DFT results

crystal & space group & theory & result & experimental value \\
\hline
Sr3Co2O5Cl2 & Ccce & r2SCAN+U+rVV10 & calculated least direct gap 1.81 eV & - \\
KTaN2 & P41212 & HSE06 & calculated least direct gap 3.24 eV & KTaN2 (Pbca): band gap = 2.5 eV (powder, diffuse reflectance) \\
Bi2TeSeI2 & Pmn21 & HSE06+D3 & calculated least direct gap 1.87 eV; density 7.49 g/cm³; energy above competing phases 17 meV/atom & - \\
NaB3C & P4/mbm & r²SCAN & calculated least direct gap 1.21 eV & - \\
ordered Ba2.5Ca0.5SiO5 & C2 & r²SCAN & calculated least direct gap 4.17 eV & - \\
Ca(BH4)2 & P-42m & r²SCAN & calculated least direct gap 5.37 eV & - \\
Na5TlO3 & P3m1 & HSE06 & calculated least direct gap 2.04 eV; density 4.05 g/cm³; energy above competing phases 66 meV/atom & - \\
CsBeIrF6 & P2_1/m & HSE06 & calculated least direct gap 3.88 eV & - \\
Na2PdO3 & C2/m & HSE06 & calculated least direct gap 3.00 eV & - \\
NbTeBr3 & P2/c & HSE06 & calculated least direct gap 1.67 eV & - \\
Ag2AlCrO4 & R-3m & r2SCAN+U & calculated least direct gap 1.95 eV & - \\
KCuCr2S4 & C2 & r²SCAN & calculated least direct gap 0.85 eV & - \\